Computed values

Sr3Sb2P (P-62m) / MACE-MPA-0 (machine-learned potential) / cell volume per atom 34.4 Å^3/atom
Pd2InSn (P4/mmm) / HSE06 (remark: without LO-TO splitting) / highest Γ-point phonon frequency 171 1/cm
Hg3Zn2Se5 (Cm), +2% uniaxial strain along [100] / HSE06 / theoretical electronic band gap 0.57 eV
ZrTiSe₆ (#2) / LDA (remark: doubtful: it includes the strain energy of another functional's geometry) / E_f -0.97 eV per atom
Cd₆SSe₂Te₃ (#25) / PBEsol / CBM effective mass 0.05 m_e
CrPt₃ (#139), FM state / MVS / theoretical electronic band gap 0.00 eV
Sr4SbNBr2 (P21/m) / HSEsol / theoretical electronic band gap 0.92 eV
Mg₄Rh₂PtAu (#166), +1% biaxial strain in (0001), no Poisson relaxation / PET-OMAD-S (machine-learned potential) / energy relative to the unstrained structure 2.658 meV/atom / mean in-plane stress (negative in compression) 2.735 GPa
TaIr₃Al₂ (#123), at 20 gigapascals / TPSS / density of states within about 0.2 eV of the Fermi energy 0.247 states/eV per atom
Pd₂Si (#194) / SevenNet-l3i5 (machine-learned potential) / c11 213.9 GPa / c12 244.1 GPa / c13 131.8 GPa / c33 167.2 GPa / c44 32.01 GPa
Hf₃CoBi (#11) / HSE06 / E_f -0.17 eV per atom
HfTiAsB (#186) / PBEsol+DMFT / long-time d-shell moment in the paramagnet (maximum over sites) 0.046 Bohr magnetons / largest unscreened (instantaneous) d-shell local moment 1.536 Bohr magnetons / ratio of the quasiparticle effective mass to the band mass 1.053
NiAs-type IrSn, at 3 gigapascals / HSE06 / theoretical electronic band gap 0.00 eV
CdZnTiSe₄ (#82) / PET-OMat-S (machine-learned potential) / cell volume per atom 27.6 Å^3/atom
Li₂Se₂SbPS₂ (#6) / PBEsol / average distance from the Sb site to its first coordination shell 2.376 Å
thortveitite-type Mg2As2O7 (C2/m), +2% uniaxial strain along [010] / PBEsol0 / theoretical lowest direct band-gap energy E_dir 5.995 eV / median energy of optical transitions 13.27 eV
ilmenite-type MnGeO₃, (0001) plane strained biaxially by -1.5% / r2SCAN / theoretical electronic band gap 2.18 eV
Mn4Se3S (P-43m), on the lattice of Mg4Se3S / HSE06 / net magnetic moment μ 2.50 μB per atom
Ta2MnPd9 (I4/mmm), +1.2% uniaxial strain along [100] / r²SCAN+rVV10 (remark: not the ground state) / theoretical electronic band gap 0.00 eV
InZrN₂ (#227) / PBEsol / cell volume per atom 12.3 Å^3/atom
Ca₂SnTe₃ (#164) / HSE06 / c13 29.18 GPa / c33 65.83 GPa / c44 34.21 GPa / ν_VRH 0.244 / longitudinal sound velocity vl (polycrystalline) 3.876 km/s / polycrystalline transverse sound velocity 2.256 km/s
MoIr₃ (#194) / r2SCAN / cell volume per atom 14.5 Å^3/atom [lab value: volume = 14.29 Å³/atom (diffraction)]
BaMoWO₆ (#163) / PBEsol+DMFT / theoretical electronic band gap 0.00 eV
ZrTa₂SnSe₈ (#10), uniaxial strain ε = -1% along [010] / rev-vdW-DF2 / cell volume per atom 24.2 Å^3/atom